{"compound": "trigonal Pd2AgS3", "space_group": "#164", "system": "Te substituting for S, 1 in 18", "method": "HISS", "computed largest energy gap near the Fermi level [eV]": 0.754, "computed E_gap (HOMO-LUMO) [eV]": 0.754}
{"compound": "layered antiperovskite Li7O2Br3", "space_group": "I4/mmm", "system": "neutral Br vacancy (12-fold site), 24-atom cell", "method": "B1WC", "remark": "doubtful: a hybrid seldom loses a moment, so this one has probably kept a false state from its start", "computed largest energy gap near the Fermi level [eV]": 3.405, "computed E_gap (HOMO-LUMO) [eV]": 0.000, "total magnetic moment per cell [μB]": 0.000, "maximum local spin moment [μB]": 0.000}
{"compound": "Al6AsSb5", "space_group": "C2", "system": "P substituting for Sb (site 2 of 3), 1 in 20", "method": "HSE06", "computed largest energy gap near the Fermi level [eV]": 1.614, "computed E_gap (HOMO-LUMO) [eV]": 1.614}
{"compound": "rhombohedral LuAlB2O6", "space_group": "#148", "system": "N substituting for O, 1 in 24", "method": "HSE06", "computed largest energy gap near the Fermi level [eV]": 3.691, "computed E_gap (HOMO-LUMO) [eV]": 3.451, "total magnetic moment per cell [μB]": 1, "maximum local spin moment [μB]": 0.491}
{"compound": "GeS2", "space_group": "I-42d", "system": "Br substituting for S, 1 in 32", "measured": "undoped GeS2 (phase not stated): band gap 3.4 eV", "method": "HISS", "computed largest energy gap near the Fermi level [eV]": 2.280, "computed E_gap (HOMO-LUMO) [eV]": 1.147, "total magnetic moment per cell [μB]": 1, "maximum local spin moment [μB]": 0.128}
{"compound": "monoclinic Na3Tl2Br5", "space_group": "#12", "method": "r2SCANh", "computed largest energy gap near the Fermi level [eV]": 4.385, "computed E_gap (HOMO-LUMO) [eV]": 4.385}
{"compound": "tetragonal Cd5SeTe4", "space_group": "#119", "measured": "Cd5SeTe4 (alloy, F-43m): band gap 1.43 eV (photoluminescence)", "method": "HSE06", "computed largest energy gap near the Fermi level [eV]": 1.410, "computed E_gap (HOMO-LUMO) [eV]": 1.410}
{"compound": "monoclinic Mg3ZnO4", "space_group": "#12", "system": "Al substituting for Mg (site 3 of 3), 1 in 12", "method": "PBEsol", "computed largest energy gap near the Fermi level [eV]": 2.337, "computed E_gap (HOMO-LUMO) [eV]": 0.000}
{"compound": "orthorhombic W2SSe3", "space_group": "#44", "system": "neutral Li at an interstitial site, 24-atom cell", "method": "r2SCAN+rVV10", "remark": "doubtful: the cells may differ in a second way, such as a distortion that only some of them made, so their differences needn't come from the stated change", "computed largest energy gap near the Fermi level [eV]": 0.922}
{"compound": "monoclinic MgCd5S4Te2", "space_group": "#8", "system": "neutral native Te interstitial, 36-atom cell", "method": "HSE06", "computed largest energy gap near the Fermi level [eV]": 1.628, "computed E_gap (HOMO-LUMO) [eV]": 1.628}
{"compound": "monoclinic Cu2CdGeS2Te2", "space_group": "#5", "system": "Ag substituting for Cd, 1 in 4", "method": "HSE06", "computed largest energy gap near the Fermi level [eV]": 1.087, "computed E_gap (HOMO-LUMO) [eV]": 0.000}
{"compound": "orthorhombic La3ScO6", "space_group": "#38", "system": "neutral La vacancy (site 2 of 2), 30-atom cell", "method": "HSE06", "computed largest energy gap near the Fermi level [eV]": 2.951, "computed E_gap (HOMO-LUMO) [eV]": 0.168, "maximum local spin moment [μB]": 0.695}
{"compound": "monoclinic Na2AcBiSe4", "space_group": "#10", "system": "neutral O at an interstitial site, 32-atom cell", "method": "HSE12s", "computed largest energy gap near the Fermi level [eV]": 1.987, "computed E_gap (HOMO-LUMO) [eV]": 1.987}
{"compound": "zinc-blende InAs", "space_group": "F-43m", "system": "neutral H interstitial, 32-atom cell", "measured": "undoped InAs (F-43m): band gap 0.36 eV", "method": "mBJ", "computed largest energy gap near the Fermi level [eV]": 0.550, "computed E_gap (HOMO-LUMO) [eV]": 0.000}
{"compound": "rhombohedral ZnGeSn2O6", "space_group": "#146", "system": "Al substituting for Zn, 1 in 4", "method": "r2SCAN", "remark": "doubtful: the cells may differ in a second way, such as a distortion that only some of them made, so their differences needn't come from the stated change", "computed largest energy gap near the Fermi level [eV]": 0.933}
{"compound": "Gd2Ge2O7", "space_group": "C2/m", "system": "neutral O vacancy (site 3 of 3), 33-atom cell", "method": "r2SCAN", "computed largest energy gap near the Fermi level [eV]": 3.491, "computed E_gap (HOMO-LUMO) [eV]": 3.491}
{"compound": "rhombohedral GeHfO3", "space_group": "#160", "method": "PBEsol", "computed largest energy gap near the Fermi level [eV]": 3.537, "computed E_gap (HOMO-LUMO) [eV]": 3.537}
{"compound": "monoclinic Rb2ZnAsH", "space_group": "#11", "method": "r2SCAN0", "computed largest energy gap near the Fermi level [eV]": 3.059, "computed E_gap (HOMO-LUMO) [eV]": 3.059}
{"compound": "monoclinic In3Ga4AlP8", "space_group": "#6", "method": "TPSS", "computed largest energy gap near the Fermi level [eV]": 1.178, "computed E_gap (HOMO-LUMO) [eV]": 1.178}
{"compound": "orthorhombic Na2Te2O7", "space_group": "#74", "system": "N substituting for O (3-fold site), 1 in 28", "method": "Hartree-Fock", "computed largest energy gap near the Fermi level [eV]": 10.78, "computed E_gap (HOMO-LUMO) [eV]": 10.78}
{"compound": "trigonal KNaTeBr6", "space_group": "#149", "system": "neutral native Br interstitial, 27-atom cell", "method": "HSE06", "remark": "doubtful", "computed largest energy gap near the Fermi level [eV]": 1.871}
{"compound": "orthorhombic Ba2Nb2O7", "space_group": "#36", "system": "Sn substituting for Nb (6-fold site), 1 in 8", "method": "HSE06", "computed largest energy gap near the Fermi level [eV]": 1.871, "computed E_gap (HOMO-LUMO) [eV]": 1.871, "total magnetic moment per cell [μB]": 1, "maximum local spin moment [μB]": 0.552}
{"compound": "monoclinic Ag2SnTe3", "space_group": "#9", "system": "S substituting for Te (site 3 of 3), 1 in 18", "measured": "undoped Ag2SnTe3 (phase not stated): band gap 0.08 eV (thermal gap, transport)", "method": "HSE06", "computed largest energy gap near the Fermi level [eV]": 0.484, "computed E_gap (HOMO-LUMO) [eV]": 0.484}
{"compound": "rhombohedral SrBi2S4", "space_group": "#166", "system": "Pb substituting for Bi, 1 in 8", "method": "HSE06+D3(BJ)", "computed largest energy gap near the Fermi level [eV]": 1.219, "computed E_gap (HOMO-LUMO) [eV]": 0.397, "total magnetic moment per cell [μB]": 1, "maximum local spin moment [μB]": 0.186}